{"compound": "Co2PdCu3Sn2", "space_group": "Fmmm", "method": "DFT (r2SCAN)", "remark": "doubtful", "volume [Å³/atom]": 14.1}
{"compound": "MgCd3S2Se2", "space_group": "Cm", "method": "hybrid DFT (HSE06)", "volume [Å³/atom]": 26.5}
{"compound": "GeBiTe3", "space_group": "P-31m", "method": "PET-MAD-S 1.6+D3(BJ) (machine-learned potential)", "volume [Å³/atom]": 33.3}
{"compound": "Hf3ZrO8", "space_group": "I-42m", "method": "WC", "volume [Å³/atom]": 11.0}
{"compound": "Zr2TaGe6", "space_group": "C222", "method": "DFT-PBEsol", "volume [Å³/atom]": 16.9}
{"compound": "Li2ZnCdAs2", "space_group": "P-4m2", "method": "HSEsol", "volume [Å³/atom]": 18.4}
{"compound": "ZrTe2S", "space_group": "P21/m", "method": "r²SCAN+D3(BJ)", "volume [Å³/atom]": 25.8}
{"compound": "Mg5YAg6", "space_group": "P2/m", "method": "DFT (r2SCAN)", "volume [Å³/atom]": 19.2}
{"compound": "ordered Mg0.5Zn0.5Au", "space_group": "Immm", "method": "DFT-PBEsol", "volume [Å³/atom]": 16.2}
{"compound": "CdPt2Ga", "space_group": "Fmmm", "method": "OFR2", "volume [Å³/atom]": 15.7}
{"compound": "Ta2Se3S3", "space_group": "Pm", "method": "r²SCAN+D3(BJ)", "volume [Å³/atom]": 20.2}
{"compound": "Na3LiC2O6", "space_group": "P-6m2", "method": "DFT-PBEsol", "volume [Å³/atom]": 12.1}
{"compound": "K3BP2", "space_group": "C2/c", "method": "PET-OMat-S+D3(BJ) (machine-learned potential)", "volume [Å³/atom]": 27.9, "observed": "volume 29.20 Å³/atom (diffraction)"}
{"compound": "Zr3Ir", "space_group": "I-42m", "method": "PET-MAD-S 1.6 (machine-learned potential)", "volume [Å³/atom]": 20.8, "observed": "volume 20.59 Å³/atom (diffraction)"}
{"compound": "Pt4PdZn5", "space_group": "P4/mmm", "method": "DFT-PBEsol", "volume [Å³/atom]": 13.9}
{"compound": "Y3Al2S6", "space_group": "C2/m", "method": "PET-MAD-S 1.6 (machine-learned potential)", "volume [Å³/atom]": 20.7}